Task: estimate the DFT-r2SCAN result for Ga$_2$GeN$_4$Zn [Pmn2$_1$, orthorhombic].
Answer: shear modulus G 109 GPa and E 275 GPa

Task: estimate the r2SCAN+rVV10 result for Bi$_5$RbTi$_3$ [P6/mmm, hexagonal].
Answer: cell volume per atom 29.5 Å³ per atom

Q: What does r2SCAN with independent particles and HSE06's gap, where absorption reaches 1 per μm give for InS9 [R-3] (gap: HSE06, wavelength: 589, thickness: 500) (remark: by direct transitions alone, 0.26 eV above the indirect gap)?
A: The photon energy at which the absorption coefficient reaches 1 μm⁻¹ is 1.59 eV.

Q: What does DFT-r2SCAN give for NiSbY [P6$_3$mc, hexagonal]?
A: The shear modulus G is 60 GPa and the E is 150 GPa.

Task: estimate the DFT-r2SCAN result for O$_9$Si$_3$TiTl$_2$ [P6$_3$/m, hexagonal].
Answer: ρ$_{calc}$ 5.58 g/cm^3, energy relative to competing phases -13 meV per atom and energy of cohesion 5.90 eV atom⁻¹

Q: What does r2SCAN+rVV10 give for PtHf2Se2 [I4/mmm]?
A: The ρ$_{calc}$ is 11.73 g/cm^3, the energy of cohesion is 6.12 eV atom⁻¹ and the N(E$_F$) is 0.449 per eV per atom.

Q: What does DFT-PBEsol give for Nb$_4$NiZr$_4$ [Cmcm, orthorhombic] (remark: relaxed again into space group Fmmm)?
A: The logarithmically averaged phonon energy ħω_log is 12.9 meV, the clean-limit London penetration depth is 73 nm, the ξ$_{clean}$ is 14 nm, the Fermi-surface variation of the superconducting energy gap Δ is 42 % and the twice the first moment of the Eliashberg function α²F(ω) is 275 meV².

Task: estimate the r2SCAN with the gap of HSE06, with independent particles result for Ge$_2$N$_6$Sr$_5$ [C2/c, monoclinic] (gap: HSE06, wavelength: 193, period: 100, width: 30, height: 150).
Answer: index of refraction of the film at 193 nm 2.29 and 193 nm k value of the film 1.11

Task: estimate the DFT-r2SCAN result for Cs$_3$CuSe$_4$Si [Cm, monoclinic].
Answer: cell volume per atom 35.5 Å³ per atom

Task: estimate the DFT-r2SCAN result for NaScTiO4 [Pnma].
Answer: cell volume per atom 11.0 Å³ per atom

Q: What does r2SCAN+rVV10 give for Cs2RbSbTe3 [Pnma] (no spin)?
A: The cell volume per atom is 50.2 Å³ per atom.

Task: estimate the r2SCAN+rVV10 result for Ga$_4$Te$_{11}$Zn$_9$ [Pm, monoclinic].
Answer: incompressibility 50 GPa

Task: estimate the DFT-r2SCAN result for WRuB4 [P-6m2].
Answer: incompressibility 315 GPa

Task: estimate the r2SCAN+U result for langbeinite-type Ni$_2$O$_{12}$Rb$_2$S$_3$.
Answer: theoretical band gap 4.23 eV

Task: estimate the the Bethe-Salpeter equation (on r2SCAN's bands, from G0W0's gap) result for Cs$_3$F$_6$Sb [R3, rhombohedral] (gap: G0W0).
Answer: theoretical energy of the lowest optically active exciton (with E$_g$ from G0W0) 5.77 eV

Q: What does r2SCAN+rVV10 give for zinc-blende MgSe [F-43m]?
A: The theoretical smallest direct band-gap energy E$_g$,dir is 3.31 eV.
Experimentally, it has a band gap of 4.0 eV (zincblende).

Task: estimate the r2SCAN+rVV10 result for Pb$_3$Sn [P6$_3$/m, hexagonal].
Answer: heat of formation 0.06 eV atom⁻¹

Task: estimate the r2SCAN+U result for sodium cuprate(III) [Cmcm, orthorhombic].
Answer: heat of formation -1.14 eV atom⁻¹

Task: estimate the r2SCAN, for one domain at 0 K result for CsNbO$_6$W [Cc, monoclinic].
Answer: magnitude of the longitudinal piezoelectric coefficient d$_{33}$ along c 39.4 pC/N

Task: estimate the r2SCAN, Reuss's bound at 300 K result for lanthanum niobate [P2$_1$/c, monoclinic].
Answer: r2SCAN Reuss-averaged bulk modulus at 300 K 121.0 GPa
Experiment gives LaNbO4 (C2/c) a bulk modulus of 111 GPa (high-pressure study to 3.3 GPa).

Task: estimate the r2SCAN+rVV10 result for a (010)-oriented surface of AgCdHgInS$_4$ [Pc, monoclinic].
Answer: specific surface energy 0.42 J/m²

Q: What does Boltzmann transport at a constant relaxation time (r2SCAN's bands fitted to HSE06's, with spin-orbit coupling) give for Ag$_2$AuGe$_2$P$_6$Si$_3$ [I$\bar{4}$2m, tetragonal] (temperature: 900, bands: hse06)?
A: The Seebeck coefficient α (no doping, 900 K) is -124 μV/K.

Q: What does perturbation theory (r2SCAN) give for AgMgAuSiTe4 [I-4] (temperature: 600, bands: hse06, carriers: electrons, doping: 19)?
A: The high-frequency dielectric constant used as input to AMSET is 9.3.

Q: What does DFT-r2SCAN give for NbPO2N2 [I41md] (temperature: 300)?
A: The r2SCAN Boltzmann-transport lattice thermal conductivity κ$_l$ along the best-conducting direction at 300 K is 23.29 W/(m K), the average lattice thermal conductivity κ$_L$ at 300 K without isotope scattering (Boltzmann transport equation, r2SCAN) is 20.14 W/(m K), the proportion of heat-carrying phonon scattering due to four-phonon interactions in an r2SCAN BTE calculation at 300 K is 3.0 %, the κ-weighted median phonon MFP (r2SCAN, BTE, 300 K) is 64.2 nm, the phononic thermal conductivity κ$_{ph}$ parallel to the crystallographic a axis at 300 K from the BTE at the r2SCAN level is 18.52 W/(m K) and the b-axis lattice thermal conductivity at 300 K from the Boltzmann transport equation with r2SCAN is 18.52 W/(m K).

Task: estimate the r2SCAN with the gap of HSE06, with independent particles result for CrInN$_{11}$OSn$_3$Zn$_7$ [Pmn2$_1$, orthorhombic] (gap: HSE06, wavelength: 193, period: 100, width: 30, height: 150).
Answer: index of refraction of the film at 193 nm 2.20 and 193 nm k value of the film 1.17

Task: estimate the DFT-r2SCAN result for B2 RuSc.
Answer: rms Fermi velocity 7.01 10⁵ m/s

Task: estimate the perturbation theory (r2SCAN) result for RuTeTi [F$\bar{4}$3m, cubic] (temperature: 300, bands: hse06, carriers: holes, doping: 19).
Answer: high-frequency dielectric constant used as input to AMSET 17.2

Q: What does DFT-r2SCAN give for B$_8$Ta$_3$ [Fmmm, orthorhombic]?
A: The ρ$_{calc}$ is 9.93 g/cm^3, the energy relative to competing phases is 43 meV per atom, the energy of cohesion is 7.25 eV atom⁻¹ and the N(E$_F$) is 0.18 per eV per atom.

Q: What does derived from AMSET without the carriers' screening of phonons (r2SCAN's bands fitted to HSE06's, with spin-orbit coupling), and from the phonons' Boltzmann equation (r2SCAN) give for ordered KAs$_{0.5}$P$_{0.5}$ [P2$_1$2$_1$2$_1$, orthorhombic] (temperature: 300)?
A: The figure of merit zT at 600 K and optimal electron doping, with κ$_l$ scaled from its 300 K value is 0.32.

Task: estimate the HSE06+D3 result for Sn3W4S14 [P312] (no spin).
Answer: theoretical band gap 1.00 eV

Task: estimate the r2SCAN+U with independent particles and r2SCAN+U's gap, where absorption reaches 1 per μm result for MgO$_4$TiV [P4$_1$22, tetragonal].
Answer: photon energy at which the absorption coefficient reaches 1 μm⁻¹ 1.14 eV

Q: What does vdW-DF-cx give for Ca$_2$LaN$_2$ [R$\bar{3}$m, rhombohedral]?
A: The cell volume per atom is 21.7 Å³ per atom.